Calculated properties

HSE06 gives Hg3BeTe4 (P-43m) a calculated least direct gap of 0.93 eV.
DD-r2SCANH gives LiAlCl4 (lithium aluminum chloride) (P21/c) an excess of the least direct gap over the band gap by DD-r2SCANH of 0.02 eV.
r2SCAN+rVV10 predicts that Sc4CS2 (Cmmm) has a bulk modulus of 94 GPa.
r2SCAN+rVV10, harmonic predicts that CdMgTeS (P3m1) has a lowest optical phonon at Γ (negative if imaginary) by r2SCAN of 51 cm⁻¹, a highest phonon at Γ without the LO shift by r2SCAN of 280 cm⁻¹, a lowest phonon among the waves that double the cell (negative if imaginary) by r2SCAN of 24 cm⁻¹, a most imaginary phonon (negative, or 0 if there is none) by r2SCAN of 0 cm⁻¹, a top of the phonon spectrum by r2SCAN of 319 cm⁻¹ and a mean phonon frequency by r2SCAN of 162 cm⁻¹.
DD-RSH-CAM, as a correction to r2SCAN predicts that the (100) surface of BeCdGe2As4 (I-4) has an electron affinity by DD-RSH-CAM of 4.02 eV and an ionisation energy by DD-RSH-CAM at the most stable face of 5.04 eV.
r²SCAN predicts that Pd2GdO4(110) surface (I41/a) has a surface energy of 1.55 J/m2.
r2SCAN+rVV10 gives HfK2I6 (C2/m) a calculated band gap of 2.50 eV.
r2SCAN+D4 predicts that Bi4As2Se3 (P-3m1) has a density of 8.01 g/cm³ and an energy above competing phases of 31 meV/atom.
r2SCAN+rVV10 predicts that VMg4O5 (I4/m) has a largest atomic moment of 2.16 μB, a magnetisation of 0.00 T and a lead of parallel spins over the best other order of -56 meV per magnetic atom.
r2SCAN+U gives Ni6O7 (P-1) a density of 6.22 g/cm³ and an energy above competing phases of 56 meV/atom.
r²SCAN predicts that Ni25Si9 (P-3) has a volume of 10.6 Å³/atom.
r2SCAN+U predicts that Ni(ClO4)2 (nickel perchlorate) (R-3) has an exfoliation energy of 1.9 meV/Å².
r²SCAN predicts that ZrCaN2 (R-3m) has a shear modulus of 133 GPa and a Young's modulus of 319 GPa.
r²SCAN predicts that WY6O12 (R-3) has a volume of 13.5 Å³/atom. In experiments on it, the volume is 13.48 Å³/atom (diffraction).
r2SCAN+U+rVV10 gives BaY2NiO5 (Immm) a largest atomic moment of 1.60 μB, a magnetisation of 0.00 T and a lead of parallel spins over the best other order of -59 meV per magnetic atom.
r2SCAN+rVV10, against HSE06's band edges predicts that S-site Ge in MoS2 (molybdenum disulphide) (P63/mmc) (remark: relaxed again to a volume 9% larger than its try's) has a defect's acceptor level, above the valence-band top of 0.03 eV and a defect's deepest level, from the nearer band edge of 0.47 eV.
r2SCAN+rVV10 predicts that NaReO4 (sodium perrhenate) (I41/a) has a formation energy of -2.00 eV/atom. In experiments on NaReO4 (I41/a), the formation enthalpy is -249.4 kcal/mol (298 K).
r2SCAN+rVV10 predicts that TaMgLaCaO6 (P21) has a shear modulus of 85 GPa and a Young's modulus of 216 GPa.
RPBE gives L12 InPt3(111) surface an adsorption energy of H by RPBE of -0.46 eV, an adsorption energy of CH3 by RPBE of 0.79 eV and an adsorption energy of H less that of CH3 by RPBE of -1.25 eV.
r²SCAN gives Ta8Zr7SrC16 (P-1) a formation energy of -0.75 eV/atom.
r²SCAN gives YLa3O6 (Ia-3) a density of 5.70 g/cm³, an energy above competing phases of 23 meV/atom and a cohesive energy of 7.00 eV/atom.
r²SCAN predicts that Ga as a dilute alloying solute in Ti5HfC5 (C2/m) has a heat of solution of Ga of 1.71 eV, a heat of solution of Ga at saturation of 2.76 eV and a change of volume by one atom of Ga of 12.7 Å³.
r2SCAN+rVV10 gives (NO2)8Tc(AsF6)7F6 (P1) a volume of 12.0 Å³/atom.
r²SCAN gives the (21-32) surface of Tb5NiPb3 (P63/mcm) (no spin) a surface energy of 1.10 J/m2.
r²SCAN predicts that NdPd2Pt3 (P6/mmm) has a volume of 18.2 Å³/atom.
a hydrogen-like model (on r2SCAN+rVV10's band mass) predicts that a H interstitial defect in Bi2OS2 (P4/nmm) (remark: a hydrogen-like estimate) has a defect's deepest level, from the nearer band edge of 0.00 eV and a defect's donor level, below the conduction-band bottom of 0.00 eV.
r²SCAN predicts that GaPt4Fe3(010) surface (Pmmm) has a surface energy of 2.03 J/m2.
r²SCAN predicts that Cu2Ni15Y2(01-12) surface (R-3m) has a surface energy of 2.11 J/m2.
r²SCAN predicts that Co4ThLa (Pmmm) has a magnetic moment of 0.00 μB/atom.
r²SCAN predicts that a neutral Tl vacancy defect in Tl5Ho3 (Cmcm) (remark: 4f moments left out) has a change of the net moment by a vacancy of 0.00 μB.
r²SCAN predicts that AlZnPr (C2/m) has a volume of 22.4 Å³/atom.
RPBE predicts that Pd3Mn2(105) surface (I4/mmm) (remark: on (105), next to Mn and Pd) has a barrier to splitting adsorbed O2 in RPBE of 0.159 eV, an energy of O2's fragments side by side in RPBE of -2.54 eV and a transition-state energy for splitting O2 in RPBE of -1.23 eV.